Simulation summary

- ScRu2RhGa4 intermetallic (space group R-3m): PBEsol density of states within about 0.4 eV of the Fermi level 0.365 states/eV per atom
- LiScSi2O6 pyroxene (space group C2/c), (001)-oriented surface, 5.0-Å-thick slab: MS-PBEl electron affinity 2.55 eV
- zirconium triselenide (space group P21/m), Te atom occupying a Zr lattice site (Te_{Zr}), substituted fraction x = 1/8: MACE-MPA-0 (machine-learned potential) (remark: doubtful: it includes the strain energy of another functional's geometry) substitution energy 4.99 eV
- D024 TiPd3 (space group P63/mmc), Li atom occupying a Pd lattice site (Li_{Pd}) (site 2 of 2), substituted fraction x = 1/36: HSE06 density of states within about 0.4 eV of the Fermi level 0.321 states/eV per atom
- scandium chromium carbide (Sc2CrC2) (space group C2/m), (001)-oriented surface, 16.5-Å-thick slab: HSE06 (remark: doubtful: it includes the strain energy of another functional's geometry) surface energy 2.15 J/m2
- calcium lanthanum selenide (CaLa2Se4) (space group P2/m), neutral Ca vacancy defect (Vac_{Ca}), supercell of 28 atoms: r²SCAN mean outward shift of the defect site's first shell of neighbours 0.173 Å, largest shift of a host atom 0.305 Å
- CoPd4Al5 intermetallic (space group P4/mmm), (110)-oriented surface, 8.5-Å-thick slab: r²SCAN (remark: doubtful) surface energy 1.47 J/m2
- LaScGa6 (space group P4/mmm), Ge substituting for Ga (next to 8 Ga, 2 La and 2 Sc), 1 in 24: r²SCAN (remark: doubtful: the cells may differ in a second way, such as a distortion that only some of them made, so their differences needn't come from the stated change) lattice constant a 4.261 Å, lattice constant c 8.615 Å, change in volume per atom 0.219 %
- TiTaMo2 intermetallic (space group P4/mmm), vanadium atom occupying a Ta lattice site, substituted fraction x = 1/8: PBEsol substitution energy 0.25 eV
- NaNbO3 (space group R3c), Pb substituting for Na, 1 in 8: MS-PBEl (remark: doubtful: it includes the strain energy of another functional's geometry) substitution energy 3.05 eV
- Hf2Ni3CuAl2 (space group P3m1): r2SCAN+rVV10 formation energy -0.59 eV/atom
- ε-gallium(II) selenide, C atom occupying a Se lattice site (C_{Se}) (site 1 of 2), substituted fraction x = 1/16: optB86b-vdW (remark: doubtful: it includes the strain energy of another functional's geometry) substitution energy 3.87 eV
- aluminium niobate (space group P2): MACE-MPA-0 (machine-learned potential) formation energy -2.83 eV/atom
- In3Ga2P4Sb (space group Cm): r2SCAN+D3(BJ)-ATM hole mass (harmonic mean over directions) 0.155 m_e
- tetragonal perovskite PbVO3: r²SCAN lattice constant a 3.786 Å [measured: a = 3.804, c = 4.677 Å (300 K, diffraction)]
- MgCd4ZnTe6 (space group P3m1), Tl substituting for Cd (site 3 of 4), 1 in 12: r2SCAN+D3(BJ)-ATM calculated gap between filled and empty levels 0.000 eV
- barium platinum arsenide (BaPt2As2) (space group I4/mmm), neutral antisite As on the Pt sublattice (As_{Pt}) (4-fold site), supercell of 30 atoms: r²SCAN density of states within about 0.4 eV of the Fermi level 0.342 states/eV per atom
- NbNi2Al intermetallic (space group P4/mmm), (110)-oriented surface, 9.8-Å-thick slab: r²SCAN density of states within about 0.2 eV of the Fermi level 0.640 states/eV per atom
- calcium aluminum fluoride (CaAlF6) (space group Fm-3m), (001)-oriented surface, 4.0-Å-thick slab: r²SCAN mean distance to the nearest neighbour 1.853 Å, distance between the film's outermost nuclei 3.543 Å, shortest distance between two atoms 1.771 Å
- tetragonal barium yttrium tantalate, (100)-oriented surface, 11.8-Å-thick slab: r2SCAN+D3(BJ)-ATM surface energy 1.39 J/m2
- orthorhombic silicon disulfide, Ir atom occupying a Si lattice site (Ir_{Si}), substituted fraction x = 1/16: r2SCAN+rVV10 net spin moment of the cell 1 μB, largest spin moment on one atom 0.427 μB
- cesium manganese bismuth chloride (CsMnBiCl6) (space group P312), neutral native Bi interstitial (Bi_{i}), supercell of 27 atoms: r²SCAN net spin moment of the cell 14 μB, largest spin moment on one atom 4.507 μB
- TiRh4Zn2Ge (space group P4/mmm), Si substituting for Ge, 1 in 4: r²SCAN substitution energy -0.70 eV
- CuO2Br (space group R-3m), (11-20)-oriented surface, 9.4-Å-thick slab: HISS magnetic moment 0.25 μB/atom